SrMg3GeN4 (P4_2/m) | HSE06 | computed smallest direct gap: 3.42 eV
lanthanum cobalt oxide (LaCo3O6) (Cmcm) | HSE06 | computed smallest direct gap: 4.17 eV
cobalt aluminum oxide (Co4Al2O9) (P-3c1) | HSE06 | computed smallest direct gap: 4.03 eV
PbSnGeSe3 (P3m1) | HSE06 | computed smallest direct gap: 0.38 eV
calcium chromium rhenium oxide (Ca2CrRe2O12) (P2_1) | r2SCAN | computed smallest direct gap: 2.74 eV
radium uranium oxide (Ra2U2O7) (Fd-3m) | r2SCAN+U | computed smallest direct gap: 0.79 eV
MgZrSe2 (P63/mmc) | HSE06 | computed smallest direct gap: 1.28 eV | bandgap calculated with spin–orbit coupling (SOC): 0.63 eV | D_calc: 5.67 g/cc | E_compound − E_competing phases: 86 meV per atom
BeZnSnGeAs4 (I-4) | HSE06 | computed smallest direct gap: 1.46 eV
AuBS2 (I-42d) | HSE06 | computed smallest direct gap: 2.71 eV
VTcN4H4 (Pmma) | r2SCAN+rVV10 | computed smallest direct gap: 1.72 eV
trirutile-type nickel antimonate | r2SCAN+U | computed smallest direct gap: 1.97 eV [experiment: NiSb2O6 (tetragonal trirutile, P42/mnm): band gap 3.2 eV (powder, nanostructure, UV-vis absorption)]
Zn6GeO8 (P-42m) | HSE06 | computed smallest direct gap: 3.02 eV